Calculated properties

FeMnSSe (No. 160)
functional: HSEsol
largest on-site spin moment: 4.106 Bohr magnetons

K2Cr2MnO7 (No. 4)
functional: PBE+U
largest on-site spin moment: 4.530 Bohr magnetons

Ce2YScO6 (No. 156), at 8 GPa
functional: DFT (PBE)
largest on-site spin moment: 0.810 Bohr magnetons

layered Li2MnO3 (C2/m)
functional: LAK
remark: not the ground state
largest on-site spin moment: 2.880 Bohr magnetons
experiment: ordered moment 2.29 μB (monoclinic layered honeycomb, single crystal, for Mn, 10 K, single-crystal neutron diffraction)

NaMnP3O9 (No. 188)
functional: r2SCAN meta-GGA
largest on-site spin moment: 4.610 Bohr magnetons

In2MnFeO6 (No. 187), +1.12% shear strain between [0001] and [1-100]
functional: DFT-LDA
largest on-site spin moment: 4.072 Bohr magnetons

TiTa3O8 (P2/m)
functional: HSE06 hybrid DFT
largest on-site spin moment: 0.627 Bohr magnetons

In2NiF5 (Cmcm)
functional: PBE+U
largest on-site spin moment: 1.830 Bohr magnetons

rutile-type CoF2
functional: WC
largest on-site spin moment: 2.602 Bohr magnetons
experiment: ordered moment 2.57 μB (for Co, at a low temperature)

BaMnS3 (No. 194)
functional: HSE06 hybrid DFT
largest on-site spin moment: 3.291 Bohr magnetons

EuGa2Te4 (No. 66)
functional: PBE+U
largest on-site spin moment: 6.750 Bohr magnetons

NiBr2 (No. 164)
functional: HSE03
largest on-site spin moment: 1.583 Bohr magnetons
experiment: NiBr2 (R-3m): ordered moment 2 μB (for Ni)

AgVF5 (No. 62)
functional: r2SCAN meta-GGA
largest on-site spin moment: 0.970 Bohr magnetons

Gd2Fe17C (No. 12)
functional: PBE+U
largest on-site spin moment: 7.070 Bohr magnetons

MnSe (No. 36)
functional: r2SCAN meta-GGA
largest on-site spin moment: 4.266 Bohr magnetons

Cs4Rb2Cr2O7 (No. 14)
functional: r2SCAN meta-GGA
largest on-site spin moment: 1.800 Bohr magnetons

MnP-type FeAs (Pnma)
functional: DFT (PBEsol)
largest on-site spin moment: 0.908 Bohr magnetons
experiment: ordered moment 0.5 μB (MnP type, for Fe, double-helical magnetic order)

Eu6AgIn (P-6m2)
functional: DFT (PBEsol)
largest on-site spin moment: 7.048 Bohr magnetons

V3MoCu2O8 (No. 12)
functional: PBE+U
largest on-site spin moment: 1.860 Bohr magnetons

KNiF3 (No. 123)
functional: DFT (PBE)
largest on-site spin moment: 1.637 Bohr magnetons
experiment: KNiF3 (cubic, Pm-3m): ordered moment 2.2 μB (for Ni, 4.2 K)

ZnVF5 (C2/c)
functional: PBE+U
largest on-site spin moment: 1.900 Bohr magnetons

NiZrO3 (No. 161)
functional: revPBE
largest on-site spin moment: 1.470 Bohr magnetons

KCo4Ge2 (No. 140)
functional: DFT (PBE)
largest on-site spin moment: 1.340 Bohr magnetons

Mn3Sb4O6F6 (I-43m)
functional: r2SCAN meta-GGA
largest on-site spin moment: 4.590 Bohr magnetons

Li3Fe3TeO8 (No. 166), +1.6% uniaxial strain along [0001]
functional: r2SCAN+rVV10
largest on-site spin moment: 3.835 Bohr magnetons

TlCr3F10 (Fm-3m)
functional: PBE+U
largest on-site spin moment: 3.000 Bohr magnetons

MnCdCl4, two-dimensional (2D) nanosheet, on the lattice of MgCdCl4
functional: DFT (PBEsol)
largest on-site spin moment: 4.429 Bohr magnetons

TaW2ReSe8 (No. 25), -1.6% uniaxial strain along [001]
functional: DFT (PBE)
remark: doubtful
largest on-site spin moment: 0.000 Bohr magnetons

MnAl (Pm-3m), on the lattice of MnZn
functional: DFT (PBE)
largest on-site spin moment: 2.664 Bohr magnetons
experiment: unstrained MnAl (τ, P4/mmm): ordered moment 1.94 μB (for Mn)

MoReS3Se (No. 156), +3.6% biaxial strain in the (0001) plane, other dimensions held
functional: PBE+D3(BJ)
largest on-site spin moment: 0.429 Bohr magnetons
strain-induced change in total energy: 20.71 meV per atom
avg. in-plane stress (+ = tension): 4.817 GPa

ZnGeCrO4 (No. 62)
functional: r2SCAN meta-GGA
largest on-site spin moment: 3.710 Bohr magnetons

Ba4MnOs2O12 (No. 160)
functional: r2SCAN meta-GGA
largest on-site spin moment: 4.050 Bohr magnetons